Calculated properties

crystal; space group; system; method; remark; result; expt.
pyrite-type PbO2; -; +1.5% uniaxial strain along [001]; DFT (r2SCAN); -; "mass density 10.17 g/cm^3; mean nearest-neighbor separation 2.188 Å; shortest O–neighbor distance in the first coordination shell 2.188 Å; largest O–ligand distance in the first coordination shell 2.213 Å; ⟨ε_⊥⟩ -0.514 %"; unstrained PbO2 (plattnerite, rutile type, P42/mnm): density = 9.56 g/cm³
C8H6I4; P-1; -; HSE06+D3(BJ); -; "calculated minimum direct band gap 3.559 eV; reciprocal of the direction-averaged inverse hole effective mass 1.129 mₑ"; -
C16H20S2; P-1; -; DSH; -; calculated VBM–CBM gap 4.7 eV; -
ordered Sr0.5Ca0.5PtO3; C2/m; -; hybrid DFT (HSE06); -; calculated minimum direct band gap 2.987 eV; -
Ba2NbMoO6; Fm-3m; at 10 GPa; MS-PBEl; "not the ground state; doubtful: the cell isn't fully relaxed"; average volume per atom 13 Å³ per atom; -
BaZrO3; R-3; -; rigid-ion Morse (force field); -; average volume per atom 17 Å³ per atom; BaZrO3 (Pm-3m): volume = 14.73 Å³/atom (diffraction)
B4P3As; I-42m; -; GW (G0W0@HSE06); -; calculated VBM–CBM gap 2.1 eV; -
Cd2HgS3; Imm2; -; DFT (r2SCAN); -; Debye temperature Θ_D from the average sound velocity 193.7 K; -
PbIn2O4; Fd-3m; -; BEEF-vdW; -; bulk modulus B_0 109 GPa; -
SnSb2O6; P-31m; -; DFT (PBEsol); -; "reciprocal of the direction-averaged inverse hole effective mass 0.578 mₑ; polycrystalline shear modulus in the Voigt-Reuss-Hill approximation 43.86 GPa; E_VRH 115.2 GPa; elastic stiffness coefficient c11 229.3 GPa; elastic stiffness coefficient c12 117.8 GPa"; -
ScZr3Cu4; I4/mmm; I4/mmm order with 50% unlike pairs; DFT (r2SCAN); -; formation enthalpy -0.1 eV per atom; -
RbLiSiF6; P312; -; DFT (r2SCAN); -; average electron effective mass 0.64 mₑ; -
NpPd2Si2; I4/mmm; +3.6% biaxial strain in the (110) plane, other dimensions held; hybrid DFT (HSE06); "not the ground state; doubtful: the cell isn't fully relaxed"; calculated VBM–CBM gap 0.0 eV; -
ordered MgS0.25Te0.75; P3m1; -; GAM; -; "reciprocal of the direction-averaged inverse hole effective mass 0.525 mₑ; polycrystalline shear modulus in the Voigt-Reuss-Hill approximation 14.25 GPa; E_VRH 37.51 GPa; elastic stiffness coefficient c11 53.24 GPa; elastic stiffness coefficient c12 25.76 GPa"; -
MgMnSn; P4/nmm; spins alternating (110) planes; DFT (PBEsol); -; "mass density 5.634 g/cm^3; mean nearest-neighbor separation 2.771 Å"; -
ordered Zn0.2Cd0.8Se; I-4; -; WC; doubtful: it includes the strain energy of another functional's geometry; formation enthalpy -0.6 eV per atom; -